Crystal; Space group; Case; Method; Remark; Result; experiment
intermetallic Pd3Au4 (010); Immm, #71; film 3.9 angstroms in thickness; r²SCAN+SOC; -; WF 5.19 eV; -
AgAlS2; P3m1; Sn substituting for S (4-fold site), 1 in 18; optPBE-vdW; doubtful; computed largest spacing between adjacent energy levels near the Fermi level 0.487 eV; undoped AgAlS2 (I-42d): band gap = 3.13 eV (single crystal, room-temperature gap)